{"compound": "Pd2Si", "space_group": "Pnnm", "system": "under an applied pressure of 10 GPa", "method": "DFT-r2SCAN", "cell volume per atom [Å^3/atom]": 14.1, "lab value": "Pd2Si (P-62m) at ambient pressure: volume = 13.94 Å³/atom (diffraction)"}
{"compound": "4H-Ge", "method": "MACE-MPA-0 (machine-learned potential)", "cell volume per atom [Å^3/atom]": 23.5, "lab value": "Ge (Fd-3m): volume = 22.64 Å³/atom (298 K, diffraction)"}
{"compound": "monoclinic InSe", "method": "r²SCAN+D3(BJ)-ATM", "remark": "doubtful: it relaxed to a cell whose proportions differ from the given one's by over 8%", "cell volume per atom [Å^3/atom]": 27.2}
{"compound": "Lu2CoAl8", "space_group": "P4/mmm", "system": "under an applied pressure of 12 GPa", "method": "PET-OMat-S (machine-learned potential)", "cell volume per atom [Å^3/atom]": 15.7}
{"compound": "CuSnO2", "space_group": "P4mm", "method": "PBE+D3(BJ)", "cell volume per atom [Å^3/atom]": 15.1}
{"compound": "alpha-Bi2Pd", "space_group": "C2/m", "system": "started as P-1", "method": "PBE+D3(BJ)", "cell volume per atom [Å^3/atom]": 24.8, "lab value": "volume = 24.95 Å³/atom (diffraction)"}
{"compound": "YScIn2N4", "space_group": "P-1", "method": "DFT (LDA)", "cell volume per atom [Å^3/atom]": 12.4}
{"compound": "cubic ZnS", "method": "DFT-r2SCAN", "cell volume per atom [Å^3/atom]": 19.5, "lab value": "volume = 20.51 Å³/atom (diffraction)"}
{"compound": "rhombohedral Al4C3", "space_group": "R-3m", "method": "AM05", "cell volume per atom [Å^3/atom]": 11.6, "lab value": "volume = 11.42 Å³/atom (diffraction)"}
{"compound": "TaNb3Co12", "space_group": "Pmm2", "method": "SevenNet-0 (machine-learned potential)", "cell volume per atom [Å^3/atom]": 12.1}
{"compound": "CdMg3Se4", "space_group": "Amm2", "method": "PET-OMAD-S+D3(BJ) (machine-learned potential)", "cell volume per atom [Å^3/atom]": 26.8}
{"compound": "NiAs-type CrSb", "system": "under an applied pressure of 5 GPa", "method": "SevenNet-l3i5 (machine-learned potential)", "cell volume per atom [Å^3/atom]": 19.4, "lab value": "CrSb (P63/mmc) at ambient pressure: volume = 19.88 Å³/atom (diffraction)"}
{"compound": "1T-NiTe2", "method": "rev-vdW-DF2", "cell volume per atom [Å^3/atom]": 22.6, "lab value": "volume = 22.94 Å³/atom (diffraction)"}
{"compound": "CuGaSSe", "space_group": "Cc", "system": "at 8 GPa", "method": "PET-OMat-S (machine-learned potential)", "cell volume per atom [Å^3/atom]": 18.9}
{"compound": "CuCo2AlO4", "space_group": "C2/m", "system": "under an applied pressure of 6 GPa", "method": "DFT (LDA)", "cell volume per atom [Å^3/atom]": 9.3}
{"compound": "FeCoPt", "space_group": "Imm2", "system": "-1% strain applied along the [010] axis", "method": "DFT-PBEsol", "cell volume per atom [Å^3/atom]": 12.4}
{"compound": "2H-SiC", "space_group": "P63mc", "system": "-1.5% uniaxial strain along [11-20]", "method": "GFN1-xTB (tight binding)", "cell volume per atom [Å^3/atom]": 11.2, "lab value": "unstrained SiC (P63mc): volume = 10.34 Å³/atom (diffraction)"}
{"compound": "SnMgSiGeN4", "space_group": "Cm", "system": "-1% biaxial strain in the (001) plane", "method": "PET-OMAD-S (machine-learned potential)", "cell volume per atom [Å^3/atom]": 12.4}
{"compound": "Pb4SSe3", "space_group": "Pmmm", "method": "DFT-PBE", "cell volume per atom [Å^3/atom]": 29.9}
{"compound": "Mn2Ni2Au2Ge7", "space_group": "C2/m", "method": "DFT-PBE", "cell volume per atom [Å^3/atom]": 16.5}
{"compound": "In2NAs", "space_group": "R3m", "method": "PET-MAD-S 1.6 (machine-learned potential)", "cell volume per atom [Å^3/atom]": 21.4}
{"compound": "MoWO6", "space_group": "P4mm", "system": "biaxially strained by +1.5% in the (001) plane", "method": "DFT-r2SCAN", "cell volume per atom [Å^3/atom]": 14.3}
{"compound": "HfTaO4", "space_group": "P-4m2", "method": "MACE-MPA-0 (machine-learned potential)", "cell volume per atom [Å^3/atom]": 10.9}
{"compound": "MgPbSSe", "space_group": "R3m", "method": "DFT-PBEsol", "cell volume per atom [Å^3/atom]": 22.9}
{"compound": "NaLiV2Se4", "space_group": "P2/m", "system": "+1.5% uniaxial strain along [001]", "method": "DFT-PBEsol", "cell volume per atom [Å^3/atom]": 19.4}
{"compound": "Sc2InN3", "space_group": "I4/mmm", "system": "+0.75% strain applied along the [110] axis", "method": "DFT-PBEsol", "cell volume per atom [Å^3/atom]": 11.7}
{"compound": "Li3CuNi4O8", "space_group": "C2/m", "method": "PBE+U", "cell volume per atom [Å^3/atom]": 8.9}
{"compound": "TiSn3S8", "space_group": "Cmmm", "system": "under an applied pressure of 1.5 GPa", "method": "optB88-vdW", "cell volume per atom [Å^3/atom]": 22.5}
{"compound": "GeSiO4", "space_group": "P63mc", "system": "under an applied pressure of 5 GPa", "method": "rigid-ion Morse (force field)", "cell volume per atom [Å^3/atom]": 18.2}
{"compound": "WVS4", "space_group": "P-3m1", "system": "biaxially strained by +2% in the (0001) plane", "method": "PBE+D3(BJ)", "cell volume per atom [Å^3/atom]": 17.5}
{"compound": "InAlNSb", "space_group": "R3m", "method": "PET-OMAD-S (machine-learned potential)", "cell volume per atom [Å^3/atom]": 21.4}
{"compound": "CaPt2Al9", "space_group": "P6/mmm", "system": "biaxially strained by +2% in the (0001) plane", "method": "DFT-PBE", "cell volume per atom [Å^3/atom]": 19.3}